{"formula": "ZrRuSi", "sg": "Pnma", "xc": "vdW-DF-cx", "density of states within about 0.4 eV of the Fermi level [states/eV per atom]": 0.530}
{"formula": "TaVSi2As2", "sg": "P4mm", "case": "+2.4% biaxial strain in the (110) plane", "xc": "r2SCAN+SOC", "density of states within about 0.2 eV of the Fermi level [states/eV per atom]": 0.231}
{"formula": "Ta2WVTe8", "sg": "P3m1", "case": "+0.8% biaxial strain in the (0001) plane", "xc": "r2SCAN+rVV10", "remark": "doubtful: the cells may be in different spin or electronic states, so their differences needn't come from the stated change", "density of states within about 0.4 eV of the Fermi level [states/eV per atom]": 0.367, "spin polarisation near the Fermi level [%]": 10.50, "energy relative to the unstrained cell [meV/atom]": -3.931}
{"formula": "neptunium nitride", "sg": "P63/mmc", "xc": "HSE06", "calculated band gap [eV]": 0.0, "experiment": "NpN (NaCl type, Fm-3m): band gap 0 eV (metallic, no gap)"}
{"formula": "MnIr2Sn4", "sg": "R-3m", "xc": "vdW-DF-cx", "remark": "not the ground state", "density of states within about 0.2 eV of the Fermi level [states/eV per atom]": 0.675, "spin polarisation near the Fermi level [%]": -35.84, "largest spin moment on one atom [μB]": 3.202}
{"formula": "UFe4C4", "sg": "I4/m", "xc": "PBEsol", "formation energy [eV per atom]": -0.1}
{"formula": "Hf3NiRh2", "sg": "P4/mmm", "xc": "MACE-MPA-0 (machine-learned potential)", "remark": "without LO-TO splitting", "highest zone-center phonon [cm⁻¹]": 129}
{"formula": "FeMoO4", "sg": "Cmcm", "xc": "r2SCAN", "magnetic moment [μB per atom]": 0.7}
{"formula": "diphosphorus trisulfide", "sg": "P21/m", "xc": "LDA", "volume [Å³ per atom]": 19}
{"formula": "Rb2NaNF6", "sg": "Fm-3m", "case": "on the lattice of Cs2NaNF6", "xc": "HSE06", "calculated band gap [eV]": 4.2}
{"formula": "MgZrPt4Ga2", "sg": "Amm2", "case": "+1% biaxial strain in the (001) plane", "xc": "SCAN+rVV10", "calculated band gap [eV]": 0.0}
{"formula": "Pd8AgAu", "sg": "P2/m", "xc": "PET-OMat-S (machine-learned potential)", "volume [Å³ per atom]": 16}
{"formula": "NaHg2GaS4", "sg": "I-42m", "xc": "PBEsol", "calculated smallest direct gap [eV]": 0.752}
{"formula": "Mo2Ga2C", "sg": "P63/mmc", "case": "-1.6% uniaxial strain along [0001]", "xc": "PBEsol+DMFT", "largest lasting moment of a d shell in the paramagnet [μB]": 0.064, "largest instantaneous moment of a d shell [μB]": 1.738, "mass enhancement of the quasiparticles": 1.087}
{"formula": "Hf3Au", "sg": "P4/mmm", "xc": "MN12-SX", "density of states within about 0.2 eV of the Fermi level [states/eV per atom]": 0.527, "mean Fermi velocity [10⁵ m/s]": 3.630}
{"formula": "RuRh4Si5", "sg": "Cmmm", "xc": "PBEsol", "formation energy [eV per atom]": -0.6}
{"formula": "Ba2AlNbO6", "sg": "Fm-3m", "xc": "mBEEF", "remark": "doubtful", "electron effective mass [electron masses]": 1.12}
{"formula": "CsNbCl3", "sg": "P63/mmc", "case": "on the lattice of CsVCl3", "xc": "TASK", "remark": "doubtful: the k-mesh, or the interpolation on it, may be too coarse", "density of states within about 0.2 eV of the Fermi level [states/eV per atom]": 0.522}
{"formula": "carbon diselenide", "sg": "Pbcn", "xc": "LDA", "formation energy [eV per atom]": 0.9}
{"formula": "Ag4TiTe4", "sg": "I-42m", "xc": "PBEsol", "hole mass (harmonic mean over directions) [m_e]": 0.699}
{"formula": "Pb3Mg2Se5", "sg": "R-3m", "xc": "PBEsol", "formation energy [eV per atom]": -0.8}
{"formula": "OsTlBr6", "sg": "R-3m", "case": "-1.5% uniaxial strain along [11-20]", "xc": "r2SCAN", "hole mass (harmonic mean over directions) [m_e]": 1.392, "largest spin moment on one atom [μB]": 1.987}
{"formula": "coesite (silica)", "sg": "C2/c", "case": "-1.6% biaxial strain in the (010) plane", "xc": "N12", "electron effective mass [electron masses]": 0.52, "experiment": "SiO2 (amorphous): electron mass 0.5 m_e (film, tunnelling effective mass, thermally grown thin oxide, Fowler-Nordheim tunnelling)"}
{"formula": "NpCuPO", "sg": "P4/nmm", "xc": "LDA", "volume [Å³ per atom]": 14, "experiment": "volume 14.57 Å³/atom (100 K, diffraction)"}
{"formula": "Cd3Zn5Se4Te4", "sg": "R3m", "case": "-2.25% uniaxial strain along [0001], other dimensions held", "xc": "Stillinger-Weber (force field)", "energy relative to the unstrained cell [meV/atom]": 4.283, "uniaxial stress, positive in tension [GPa]": -2.271}
{"formula": "ordered Hg0.8Zn0.2Se0.2Te0.8", "sg": "R3m", "case": "+1% uniaxial strain along [0001], other dimensions held", "xc": "r2SCAN", "energy relative to the unstrained cell [meV/atom]": 0.673, "uniaxial stress, positive in tension [GPa]": 0.723}
{"formula": "Sc2GaAlN4", "sg": "Cm", "xc": "PBEsol", "hole mass (harmonic mean over directions) [m_e]": 0.432, "shear modulus (Hill average) [GPa]": 137.0, "Young's modulus (Hill average) [GPa]": 339.2, "Poisson's ratio (Hill average)": 0.238, "longitudinal speed of sound in a polycrystal [km/s]": 8.947}
{"formula": "PtSn4-type IrSn4", "case": "+2% uniaxial strain along [001]", "xc": "PBEsol", "volume [Å³ per atom]": 23, "experiment": "unstrained IrSn4 (I41/acd): volume 22.66 Å³/atom (diffraction)"}
{"formula": "TiMn2Mg", "sg": "P4/mmm", "xc": "PBEsol+DMFT", "largest lasting moment of a d shell in the paramagnet [μB]": 2.086, "largest instantaneous moment of a d shell [μB]": 2.700}
{"formula": "germanium dibromide", "sg": "P-3m1", "xc": "LDA", "elastic constant C33 [GPa]": 26.88, "elastic constant C44 [GPa]": 8.18, "Poisson's ratio (Hill average)": 0.280}
{"formula": "MnCo7", "sg": "Fm-3m", "case": "-1% biaxial strain in the (110) plane", "xc": "PBEsol", "density of states within about 0.2 eV of the Fermi level [states/eV per atom]": 1.389, "spin polarisation near the Fermi level [%]": -25.21, "largest spin moment on one atom [μB]": 1.951, "energy relative to the unstrained cell [meV/atom]": 2.557}
{"formula": "Heusler Co2FeIn", "sg": "Fm-3m", "xc": "r2SCAN+SOC", "density of states within about 0.2 eV of the Fermi level [states/eV per atom]": 0.633, "largest spin moment on one atom [μB]": 3.027, "largest orbital moment on one atom, in size [μB]": 0.051}